| Formula | Symmetry | Case | Method | Remark | Result | experimental value |
|---|---|---|---|---|---|---|
| InGaN2 | R3m | +2% biaxial strain in the (0001) plane, other dimensions held | GFN1-xTB (tight binding) | - | E_strain 7.174 meV per atom; average in-plane stress (tensile positive) 3.638 GPa | - |
| CrFeCoSn | F-43m | - | OFR2 | doubtful: the cells may be in different spin or electronic states, so their differences needn't come from the stated change | mean density of states in a window of roughly ±0.2 eV centred on E_F 1.155 states/eV per atom; average electron speed at the Fermi level 2.339 10⁵ m/s; spin polarisation near the Fermi level -39.85 %; maximum site-projected spin moment 2.826 μB | - |
| Co2GaAl | Fm-3m | - | r²SCAN | - | mean density of states in a window of roughly ±0.2 eV centred on E_F 0.496 states/eV per atom; average electron speed at the Fermi level 2.840 10⁵ m/s; Drude ħω_p (rms average over x, y and z) 3.970 eV; orientation-averaged ρλ product 17.52 10⁻¹⁶ Ω m² | - |
| trigonal Ba1 Br6 Cs2 Mn1 | P-3m1 | - | HSE06 | - | magnetic moment per atom 0.50 μB per atom | - |
| monoclinic Al4 As1 In2 P3 Sb2 | C2 | - | HSE06 | - | maximum zone-centre vibrational frequency of the computational cell 397.4 cm⁻¹; enthalpy of mixing ΔH_mix from the Imm2 end members InAl2P2Sb and InAl2As2Sb 0.532 meV per atom | - |
| hexagonal As2 Ba1 Ti1 | P6_3/mmc | - | r2SCAN+SOC | - | E_form -1.10 eV atom⁻¹ | - |
| BC8 Si | - | -0.5% biaxial strain in the (111) plane | HSEsol | - | calculated band gap 0.00 eV | unstrained Si (BC8, Ia-3): band gap = 0.03 eV (direct) |
| ramsdellite TiO2 | - | - | PBEsol | - | V/N 11.3 Å3/atom | volume = 11.43 Å³/atom (diffraction) |
| Hf2PbC MAX phase | - | +1.5% biaxial strain in the (0001) plane | r2SCAN+SOC | - | mean density of states in a window of roughly ±0.2 eV centred on E_F 0.370 states/eV per atom; E_strain 7.297 meV per atom; average in-plane stress (tensile positive) 4.318 GPa | - |
| cubic As1 K2 Na1 | F-43m | - | PBEsol | - | V/N 28.3 Å3/atom | - |
| tetragonal Ra1 Te3 | P-42_1m | - | WC | - | electron effective mass 0.20 m0 | - |
| triclinic Cl1 F3 Pt2 Se2 | P1 | - | DD-r2SCANH | - | calculated E_g^dir 2.812 eV | - |
| hexagonal Ag1 Rb1 S4 Y2 | P-6m2 | - | PET-OMAD-S (machine-learned potential) | without LO-TO splitting | maximum zone-center phonon frequency (no LO-TO splitting) 320 cm⁻¹ | - |
| tetragonal Ni1 Pt2 W1 | P4/mmm | - | WC | doubtful: the smearing may have much effect on the result | magnetic moment per atom 0.00 μB per atom | - |
| Nb3Rh | Pm-3n | - | HSE12+SOC | - | mean density of states in a window of roughly ±0.2 eV centred on E_F 0.327 states/eV per atom | - |
| tetragonal Cu3 Si1 | P4/mmm | - | r²SCAN | - | (ρλ)_ab 8.510 10⁻¹⁶ Ω m²; ρλ along the c-axis 11.94 10⁻¹⁶ Ω m² | - |
| rhombohedral Lu1 O6 Sc3 | R-3 | - | LDA | - | electron effective mass 1.29 m0 | - |
| rhombohedral As1 H1 Mg2 | R-3m | - | HSE06 | without LO-TO splitting | maximum zone-center phonon frequency (no LO-TO splitting) 673 cm⁻¹ | - |
| monoclinic Fe2 Mn1 Ni3 | P2/m | - | optB88-vdW | doubtful: it includes the strain energy of another functional's geometry | E_form 0.00 eV atom⁻¹ | - |
| orthorhombic Al4 O10 Sn1 Ti1 | Amm2 | - | PBEsol | - | Debye temperature (elastic) 694.4 K | - |
| trigonal Co9 Mo1 V2 | P-3m1 | - | RPA@PBEsol | doubtful: it includes the strain energy of another functional's geometry | E_form -0.04 eV atom⁻¹ | - |
| monoclinic Lu1 Nb1 S4 | C2/c | - | HSE06 | - | V/N 20.9 Å3/atom | - |
| hexagonal Al1 In1 Sc4 | P-6m2 | +4.5% shear strain between [0001] and [1-100] | BEEF-vdW | - | mean density of states in a window of roughly ±0.2 eV centred on E_F 1.395 states/eV per atom; E_strain 6.223 meV per atom; shear stress component 1.982 GPa | - |
| tetragonal Al3 Co1 Ni1 Ru1 | P4mm | +2% biaxial strain in the (001) plane, other dimensions held | r2SCAN+rVV10 | - | mean density of states in a window of roughly ±0.2 eV centred on E_F 0.368 states/eV per atom; E_strain 12.98 meV per atom; average in-plane stress (tensile positive) 8.216 GPa | - |